Relaxed structures from a DFT study of Bi on Ga's site in GaP (F-43m)

They can include metastable forms and reference structures, such as a clean host or a free molecule. Learned potentials proposed many of the starting structures, and made any amorphous part.

A periodic cell (BiGa26P27, charge -3, net moment 1 μB), relaxed in HSE06 with forces of up to 0.10 eV/Å left:
54
Lattice="-8.178 0 8.178 0 8.178 8.178 -8.178 8.178 0" pbc="T T T"
Ga -5.452 2.774 2.684
Ga -8.199 5.574 2.662
Ga -2.795 0.163 2.801
P -6.785 6.866 4.047
P -4.077 4.129 4.075
P -9.491 9.623 4.064
Ga -2.687 2.768 5.445
Ga -5.455 5.509 5.447
Ga -8.16 8.201 5.41
Ga -13.648 8.187 5.482
P -6.78 4.086 6.79
P -9.52 6.829 6.778
P -4.052 6.861 6.781
P -12.251 9.577 6.784
P -6.789 9.561 6.793
P -9.516 12.3 6.797
Ga -10.819 2.732 8.098
Ga -8.137 5.467 8.14
Ga -10.895 8.203 8.14
Ga -2.648 5.581 8.182
Ga -5.409 8.199 8.162
Ga -13.633 10.876 8.21
Ga -8.155 10.932 8.15
Bi -8.622 15.469 8.592
P -15.06 9.517 9.406
P -9.516 4.125 9.52
P -12.271 6.846 9.508
P -6.775 6.829 9.526
P -9.515 9.548 9.517
P -4.066 9.621 9.5
P -12.253 12.25 9.455
P -6.804 12.306 9.51
P -10.46 14.414 10.454
Ga -8.087 2.735 10.818
Ga -13.665 8.285 10.822
Ga -10.888 5.503 10.884
Ga -8.14 8.202 10.897
Ga -10.882 10.95 10.882
Ga -13.548 13.636 10.875
P -12.228 9.544 12.229
P -14.958 12.275 12.22
P -9.51 6.845 12.269
P -6.777 9.571 12.255
P -9.446 12.228 12.267
P -12.312 15.034 12.324
Ga -13.589 10.919 13.589
Ga -16.289 13.636 13.608
Ga -10.866 13.628 13.553
Ga -10.83 8.277 13.662
Ga -8.186 10.867 13.651
P -14.952 15 14.945
P -12.218 12.271 14.962
P -9.414 9.507 15.066
Ga -13.609 13.639 16.282

A periodic cell (BiGa26P27, charge -2, net moment 2 μB), relaxed in HSE06 with forces of up to 0.13 eV/Å left:
54
Lattice="-8.178 0 8.178 0 8.178 8.178 -8.178 8.178 0" pbc="T T T"
Ga -5.448 2.768 2.69
Ga -8.171 5.48 2.709
Ga -2.759 0.109 2.752
P -4.072 4.125 4.07
P -6.797 6.854 4.051
P -9.502 9.6 4.062
Ga -2.69 2.769 5.446
Ga -5.445 5.496 5.438
Ga -8.167 8.2 5.421
Ga -13.626 8.174 5.457
P -6.784 4.095 6.788
P -9.524 6.827 6.786
P -4.054 6.854 6.791
P -12.244 9.567 6.779
P -6.796 9.56 6.797
P -9.499 12.32 6.798
Ga -10.843 2.74 8.111
Ga -8.145 5.466 8.147
Ga -10.891 8.203 8.146
Ga -2.724 5.473 8.159
Ga -5.421 8.199 8.166
Ga -13.638 10.868 8.168
Ga -8.161 10.932 8.161
Bi -8.596 15.762 8.631
P -9.518 4.116 9.519
P -12.264 6.846 9.513
P -6.782 6.826 9.527
P -15.012 9.543 9.467
P -9.518 9.554 9.522
P -4.065 9.602 9.502
P -12.295 12.218 9.478
P -6.798 12.316 9.5
P -10.336 14.362 10.307
Ga -8.111 2.743 10.846
Ga -10.884 5.496 10.879
Ga -8.143 8.203 10.892
Ga -13.639 8.253 10.851
Ga -10.886 10.941 10.889
Ga -13.568 13.636 10.885
P -12.238 9.547 12.245
P -6.774 9.564 12.249
P -14.967 12.284 12.237
P -9.512 6.844 12.261
P -9.469 12.216 12.298
P -12.288 15.038 12.292
Ga -10.845 8.25 13.641
Ga -13.6 10.924 13.601
Ga -8.158 10.867 13.643
Ga -10.88 13.635 13.57
Ga -16.279 13.675 13.615
P -9.458 9.535 15.019
P -12.233 12.282 14.968
P -14.954 15.046 14.954
Ga -13.616 13.671 16.278

A periodic cell (BiGa26P27, charge +2), relaxed in DD-RSH-CAM:
54
Lattice="-8.178 0 8.178 0 8.178 8.178 -8.178 8.178 0" pbc="T T T"
Ga -2.787 2.784 0.037
Ga -5.417 5.413 0.06
Ga -5.442 2.713 2.733
Ga -2.727 5.424 2.731
Ga -2.761 0.039 2.765
Ga -0.039 2.778 2.785
Ga -8.114 5.412 2.764
Ga -5.394 8.106 2.785
P -4.086 4.071 4.092
P -6.808 6.807 4.117
P -9.531 9.532 4.102
Ga -5.415 0.039 5.415
Ga -8.136 2.784 5.389
Ga -0.057 5.413 5.417
Ga -2.787 8.111 5.39
Ga -5.444 5.424 5.453
Ga -10.897 5.478 5.459
Ga -8.174 8.177 5.469
Ga -10.908 10.891 5.451
Ga -5.471 10.903 5.468
P -6.822 4.09 6.825
P -9.537 6.818 6.82
P -4.107 6.81 6.815
P -12.258 9.531 6.826
P -6.816 9.539 6.819
P -9.541 12.244 6.816
Ga -5.395 2.778 8.143
Ga -2.759 5.414 8.125
Bi -8.185 0.066 8.171
Ga -8.178 5.466 8.178
Ga -10.89 8.177 8.181
Ga -5.465 8.178 8.176
Ga -8.177 10.89 8.179
P -9.532 4.09 9.533
P -12.243 6.808 9.546
P -6.818 6.819 9.537
P -9.539 9.539 9.539
P -4.095 9.532 9.533
P -6.81 12.241 9.545
P -12.256 12.286 9.56
P -9.621 14.889 9.634
P -14.847 9.657 9.69
Ga -5.46 5.476 10.896
Ga -8.18 8.178 10.888
Ga -10.889 10.903 10.885
P -9.543 6.81 12.245
P -6.822 9.532 12.257
P -12.269 9.576 12.264
P -14.974 12.286 12.278
P -9.563 12.288 12.253
P -12.267 14.99 12.266
P -9.694 9.672 14.836
P -14.905 14.89 14.908
P -12.281 12.288 14.971

A periodic cell (BiGa26P27, charge +1, net moment 1 μB), relaxed in DD-RSH-CAM with forces of up to 0.16 eV/Å left:
54
Lattice="-8.178 0 8.178 0 8.178 8.178 -8.178 8.178 0" pbc="T T T"
Ga -2.766 2.767 0.03
Ga -5.419 5.421 0.021
Bi -8.172 8.175 0.006
Ga -5.452 2.73 2.724
Ga -2.73 5.448 2.728
Ga -2.773 0.024 2.774
Ga -0.03 2.769 2.769
Ga -8.154 5.422 2.759
Ga -5.419 8.144 2.759
P -4.088 4.085 4.09
P -6.817 6.815 4.096
P -9.541 9.539 4.096
Ga -5.405 0.024 5.404
Ga -8.145 2.766 5.412
Ga -5.448 5.448 5.449
Ga -0.024 5.419 5.417
Ga -2.758 8.142 5.419
Ga -10.898 5.458 5.457
Ga -8.179 8.179 5.46
Ga -10.902 10.906 5.454
Ga -5.459 10.898 5.459
P -6.815 4.097 6.818
P -9.54 6.816 6.816
P -4.095 6.814 6.819
P -12.261 9.539 6.816
P -6.816 9.539 6.818
P -9.538 12.267 6.819
Ga -5.409 2.77 8.15
Ga -2.761 5.419 8.157
Ga -8.178 5.463 8.178
Ga -10.897 8.18 8.177
Ga -5.459 8.179 8.179
Ga -8.178 10.9 8.178
P -9.539 4.097 9.54
P -12.261 6.814 9.538
P -6.814 6.816 9.541
P -9.539 9.54 9.539
P -4.095 9.539 9.542
P -6.817 12.268 9.538
P -12.263 12.268 9.552
P -14.856 9.691 9.679
P -9.693 14.867 9.69
Ga -5.458 5.458 10.899
Ga -8.177 8.179 10.896
Ga -10.896 10.898 10.898
P -9.538 6.814 12.259
P -12.265 9.546 12.269
P -6.813 9.539 12.259
P -14.984 12.268 12.271
P -9.547 12.267 12.265
P -12.266 14.979 12.268
P -14.845 14.867 14.84
P -9.672 9.681 14.861
P -12.269 12.268 14.985

A periodic cell (BiGa26P27), relaxed in DD-RSH-CAM:
54
Lattice="-8.178 0 8.178 0 8.178 8.178 -8.178 8.178 0" pbc="T T T"
Bi -8.013 7.942 0.168
Ga -0.044 2.771 2.75
P -4.114 4.103 4.066
P -6.853 6.83 4.054
P -9.575 9.551 4.08
Ga -2.738 2.756 5.439
Ga -5.482 5.47 5.416
Ga -8.206 8.187 5.436
Ga -5.456 10.885 5.45
Ga -2.71 8.142 5.469
P -6.828 4.105 6.795
P -9.559 6.815 6.799
P -4.118 6.806 6.806
P -6.84 9.539 6.806
P -12.274 9.553 6.783
P -9.554 12.3 6.805
Ga -5.427 2.774 8.134
Ga -2.802 5.414 8.171
Ga -8.194 5.462 8.164
Ga -10.921 8.188 8.152
Ga -5.477 8.177 8.167
Ga -8.2 10.916 8.157
Ga -2.712 10.868 8.194
P -9.561 4.104 9.529
P -12.301 6.828 9.505
P -6.826 6.807 9.532
P -9.552 9.54 9.519
P -4.133 9.555 9.533
P -12.281 12.238 9.544
P -6.857 12.322 9.498
P -14.845 9.763 9.685
P -9.853 14.83 9.765
Ga -5.469 5.435 10.891
Ga -10.94 5.469 10.875
Ga -13.608 8.193 10.926
Ga -8.19 8.177 10.881
Ga -10.908 10.886 10.902
Ga -5.495 10.953 10.862
Ga -8.24 13.598 10.938
Ga -2.835 8.21 10.958
P -9.55 6.806 12.24
P -6.823 9.555 12.224
P -12.235 9.519 12.3
P -14.995 12.237 12.257
P -9.545 12.209 12.306
P -12.281 14.957 12.256
Ga -5.399 8.213 13.524
Ga -8.186 5.415 13.56
Ga -8.163 10.869 13.644
Ga -10.912 13.612 13.622
P -14.767 14.833 14.687
P -9.524 9.51 15.01
P -12.228 12.207 14.987
Ga -13.593 13.595 16.294

A periodic cell (BiGa26P27, charge -1, net moment 1 μB), relaxed in DD-RSH-CAM with forces of up to 0.19 eV/Å left:
54
Lattice="-8.178 0 8.178 0 8.178 8.178 -8.178 8.178 0" pbc="T T T"
Ga -5.467 2.795 2.708
Ga -2.786 0.134 2.812
Ga -8.177 5.432 2.796
P -4.079 4.126 4.088
P -6.81 6.854 4.073
P -9.505 9.619 4.094
Ga -5.379 0.057 5.41
Ga -5.452 5.492 5.448
Ga -8.178 8.204 5.443
Ga -8.15 2.69 5.51
Ga -2.694 2.789 5.47
P -6.79 4.105 6.81
P -9.531 6.827 6.802
P -4.083 6.849 6.813
P -12.243 9.591 6.81
P -6.806 9.566 6.808
P -9.495 12.341 6.813
Ga -13.566 5.461 8.127
Ga -10.873 2.76 8.177
Ga -2.763 5.45 8.164
Ga -8.159 5.471 8.165
Ga -10.891 8.206 8.157
Ga -5.449 8.203 8.181
Ga -13.672 10.87 8.194
Ga -8.17 10.934 8.166
Bi -8.456 15.751 8.255
P -9.529 4.129 9.547
P -12.262 6.847 9.522
P -6.794 6.824 9.541
P -15.064 9.512 9.464
P -9.521 9.559 9.528
P -4.1 9.603 9.531
P -12.298 12.212 9.496
P -6.819 12.343 9.505
P -10.113 14.563 10.121
Ga -8.127 2.74 10.85
Ga -13.662 8.231 10.849
Ga -10.895 5.502 10.903
Ga -8.153 8.205 10.896
Ga -10.899 10.92 10.893
Ga -13.573 13.634 10.881
P -12.26 9.533 12.244
P -14.959 12.259 12.218
P -9.512 6.844 12.269
P -6.791 9.574 12.255
P -9.496 12.184 12.321
P -12.256 15.015 12.278
Ga -10.884 8.21 13.636
Ga -13.611 10.912 13.607
Ga -16.287 13.64 13.574
Ga -10.873 13.629 13.592
P -14.788 14.935 14.802
P -9.538 9.548 15.03
P -12.225 12.255 14.97

A periodic cell (BiGa26P27, charge -2), relaxed in DD-RSH-CAM:
54
Lattice="-8.178 0 8.178 0 8.178 8.178 -8.178 8.178 0" pbc="T T T"
Ga -5.483 2.807 2.707
Ga -2.777 0.151 2.836
Ga -8.189 5.514 2.768
P -4.087 4.135 4.084
P -6.794 6.883 4.053
P -9.484 9.639 4.079
Ga -5.415 0.052 5.445
Ga -2.703 2.767 5.449
Ga -5.475 5.499 5.441
Ga -8.17 8.213 5.431
Ga -8.162 2.659 5.546
P -6.783 4.096 6.811
P -9.524 6.831 6.79
P -4.102 6.854 6.789
P -12.252 9.594 6.807
P -6.791 9.572 6.801
P -9.506 12.299 6.782
Ga -13.573 5.457 8.115
Ga -2.643 5.578 8.119
Ga -10.89 8.209 8.146
Ga -10.853 2.738 8.175
Ga -8.15 5.472 8.156
Ga -5.44 8.204 8.179
Ga -13.634 10.903 8.233
Ga -8.171 10.928 8.151
Bi -8.556 15.535 8.34
P -15.068 9.526 9.402
P -9.525 4.135 9.543
P -6.786 6.825 9.543
P -12.267 6.852 9.51
P -9.523 9.561 9.526
P -4.102 9.611 9.545
P -12.232 12.272 9.45
P -6.839 12.352 9.499
P -10.298 14.439 10.327
Ga -8.085 2.743 10.818
Ga -13.671 8.28 10.812
Ga -10.9 5.508 10.896
Ga -8.155 8.203 10.897
Ga -10.893 10.956 10.885
Ga -13.534 13.634 10.866
P -12.246 9.55 12.226
P -14.935 12.264 12.199
P -9.516 6.842 12.271
P -6.795 9.574 12.261
P -9.463 12.176 12.331
P -12.275 15.021 12.312
Ga -10.887 8.226 13.639
Ga -13.594 10.919 13.595
Ga -16.292 13.609 13.561
Ga -10.859 13.618 13.578
P -14.852 14.932 14.828
P -12.208 12.248 14.973
P -9.504 9.473 15.088

A periodic cell (BiGa26P27, charge -4), relaxed in DD-RSH-CAM:
54
Lattice="-8.178 0 8.178 0 8.178 8.178 -8.178 8.178 0" pbc="T T T"
Ga -2.614 0.168 2.608
P -6.799 6.847 4.029
P -4.072 4.124 4.075
P -9.481 9.613 4.061
Ga -5.449 5.522 5.443
Ga -8.154 8.185 5.404
Ga -10.866 10.926 5.443
P -6.765 4.083 6.778
P -9.52 6.821 6.776
P -4.026 6.852 6.785
P -6.776 9.546 6.784
P -12.252 9.558 6.768
P -9.513 12.284 6.802
Ga -8.126 5.46 8.134
Ga -10.892 8.2 8.137
Ga -5.391 8.185 8.161
Ga -13.614 10.852 8.194
Ga -8.141 10.919 8.152
Ga -10.8 13.747 8.206
Bi -8.798 15.635 8.778
P -15.056 9.511 9.39
P -9.509 4.118 9.513
P -12.266 6.84 9.505
P -6.766 6.823 9.527
P -9.51 9.544 9.52
P -4.054 9.622 9.48
P -12.268 12.24 9.46
P -6.791 12.282 9.519
P -10.614 14.323 10.524
Ga -13.665 8.277 10.82
Ga -16.257 10.905 10.827
Ga -8.237 13.761 10.77
Ga -10.881 5.494 10.882
Ga -8.127 8.2 10.9
Ga -5.44 10.923 10.869
Ga -10.881 10.952 10.882
Ga -13.528 13.655 10.902
P -12.229 9.542 12.232
P -14.96 12.292 12.232
P -9.501 6.84 12.268
P -6.755 9.552 12.265
P -9.446 12.254 12.253
P -12.306 15.092 12.314
Ga -10.897 13.654 13.531
Ga -13.586 10.928 13.589
Ga -8.171 10.878 13.604
Ga -10.811 8.281 13.662
Ga -16.274 13.658 13.651
Ga -13.674 16.293 13.7
P -9.378 9.528 15.04
P -12.225 12.293 14.959
P -15.048 15.072 15.051
Ga -10.818 10.909 16.253
Ga -13.646 13.657 16.272

A periodic cell (BiGa26P27, charge -3, net moment 1 μB), relaxed in DD-RSH-CAM with forces of up to 0.16 eV/Å left:
54
Lattice="-8.178 0 8.178 0 8.178 8.178 -8.178 8.178 0" pbc="T T T"
Ga -5.452 2.776 2.683
Ga -8.199 5.574 2.663
Ga -2.793 0.169 2.799
P -6.784 6.867 4.045
P -4.078 4.13 4.076
P -9.485 9.627 4.063
Ga -2.686 2.769 5.445
Ga -5.457 5.509 5.447
Ga -8.16 8.199 5.411
Ga -5.471 0.014 5.484
P -6.779 4.084 6.79
P -9.523 6.828 6.778
P -4.052 6.862 6.779
P -12.249 9.579 6.784
P -6.787 9.562 6.791
P -9.516 12.303 6.801
Ga -10.812 2.73 8.094
Ga -8.137 5.466 8.14
Ga -10.896 8.202 8.14
Ga -2.65 5.58 8.182
Ga -5.409 8.197 8.162
Ga -13.639 10.868 8.209
Ga -8.155 10.93 8.151
Bi -8.626 15.479 8.599
P -15.079 9.501 9.387
P -12.253 12.246 9.45
P -9.518 4.126 9.521
P -12.274 6.847 9.508
P -6.774 6.827 9.528
P -9.516 9.548 9.518
P -4.066 9.625 9.495
P -6.807 12.31 9.51
P -10.465 14.409 10.458
Ga -8.083 2.733 10.81
Ga -13.672 8.288 10.814
Ga -10.889 5.505 10.885
Ga -8.141 8.202 10.898
Ga -10.883 10.949 10.883
Ga -13.544 13.633 10.874
P -12.227 9.538 12.228
P -14.96 12.277 12.219
P -9.511 6.845 12.272
P -6.776 9.573 12.253
P -9.439 12.224 12.267
P -12.311 15.036 12.323
Ga -10.864 13.625 13.549
Ga -13.586 10.92 13.586
Ga -16.287 13.64 13.613
Ga -10.823 8.28 13.669
Ga -8.183 10.859 13.657
P -12.217 12.273 14.963
P -14.962 15.017 14.955
P -9.396 9.492 15.084
Ga -13.614 13.643 16.28

A periodic cell (BiGa26P27, charge -2, net moment 2 μB), relaxed in DD-RSH-CAM:
54
Lattice="-8.178 0 8.178 0 8.178 8.178 -8.178 8.178 0" pbc="T T T"
Ga -5.447 2.772 2.688
Ga -8.171 5.475 2.713
Ga -2.759 0.109 2.752
P -4.071 4.128 4.069
P -6.802 6.855 4.052
P -9.502 9.601 4.064
Ga -2.688 2.773 5.443
Ga -5.444 5.499 5.436
Ga -8.169 8.2 5.424
Ga -8.151 2.686 5.466
Ga -13.62 8.182 5.451
P -6.781 4.1 6.786
P -9.526 6.826 6.786
P -4.056 6.854 6.793
P -12.238 9.572 6.775
P -6.794 9.561 6.794
P -9.499 12.321 6.8
Ga -10.844 2.741 8.115
Ga -8.145 5.467 8.147
Ga -10.89 8.205 8.145
Ga -2.728 5.469 8.16
Ga -5.423 8.198 8.167
Ga -13.637 10.866 8.161
Ga -8.161 10.929 8.16
Bi -8.601 15.757 8.638
P -9.52 4.12 9.519
P -12.261 6.847 9.51
P -6.782 6.826 9.528
P -15.017 9.543 9.463
P -9.519 9.557 9.522
P -4.067 9.603 9.501
P -12.297 12.213 9.481
P -6.801 12.318 9.499
P -10.346 14.347 10.318
Ga -8.115 2.746 10.847
Ga -13.639 8.249 10.849
Ga -10.884 5.497 10.881
Ga -8.143 8.205 10.891
Ga -10.888 10.939 10.892
Ga -13.565 13.635 10.883
P -12.242 9.546 12.247
P -6.771 9.568 12.244
P -14.964 12.285 12.236
P -9.51 6.845 12.259
P -9.471 12.21 12.301
P -12.287 15.033 12.291
Ga -10.844 8.246 13.642
Ga -13.599 10.925 13.601
Ga -10.879 13.632 13.568
Ga -16.28 13.675 13.614
P -14.951 15.052 14.95
P -9.453 9.532 15.026
P -12.233 12.284 14.966
Ga -13.616 13.672 16.279
